Ru<sub>5</sub>Pt<sub>3</sub> (P-6m2, hexagonal) (+1.6% biaxial strain in the (0001) plane) was studied in MACE-MPA-0 (machine-learned potential), where its V/N equals 15 A^3/atom. Within SevenNet-0 (machine-learned potential), BaSrZrNbO<sub>6</sub> (P4mm, tetragonal) is found to have a V/N of 15 A^3/atom. Y<sub>3</sub>ScAu<sub>4</sub> (Im-3m, cubic) was studied in DFT-PBE, where its V/N equals 23 A^3/atom. Within DFT-r2SCAN, Ti<sub>4</sub>C<sub>3</sub>N (Pm-3m, cubic) is found to have a V/N of 10 A^3/atom. Nb<sub>2</sub>CSi (Pmmn, orthorhombic) (at 12 GPa) was studied in DFT-PBE, where its V/N equals 13 A^3/atom. Within DFT-r2SCAN, HfSi<sub>5</sub>C<sub>6</sub> (P3m1, trigonal) is found to have a V/N of 11 A^3/atom. ZrTi<sub>3</sub>O<sub>8</sub> (Cm, monoclinic) was studied in rigid-ion Morse (force field), where its V/N equals 12 A^3/atom. Fe<sub>7</sub>Co (P2/m, monoclinic) (-3% uniaxial strain along [010]) was studied in MACE-MPA-0 (machine-learned potential), where its V/N equals 12 A^3/atom. RuCoPtNi (Pmm2) was studied in DFT-PBEsol, where its V/N equals 12 A^3/atom. Experimentally, unstrained MnNi (Pm-3m) has a volume of 13.23 Å³/atom (diffraction). Within DFT-PBE, B2 MnNi (Pm-3m, cubic) (+1.2% biaxial strain in the (110) plane) (remark: not the ground state) is found to have a V/N of 12 A^3/atom. Si2CGe (P3m1) (-1.5% uniaxial strain along [0001]) was studied in GFN1-xTB (tight binding), where its V/N equals 16 A^3/atom. Within PET-OMAD-S (machine-learned potential), Pt<sub>8</sub>Ge<sub>3</sub>Si<sub>5</sub> (Pm, monoclinic) (+2% uniaxial strain along [100]) is found to have a V/N of 15 A^3/atom. HfVO<sub>4</sub> (Cmmm, orthorhombic) (+0.75% uniaxial strain along [001]) was studied in DFT-PBE, where its V/N equals 11 A^3/atom. Within PBEsol+D3, CaMgAsBr (Pmm2, orthorhombic) (at 3 GPa) is found to have a V/N of 23 A^3/atom. BeCdNCl (P3m1, trigonal) (at 20 GPa) was studied in WC, where its V/N equals 14 A^3/atom. Within PET-OMat-S (machine-learned potential), SrGe2SiS5 (Cm) is found to have a V/N of 23 A^3/atom.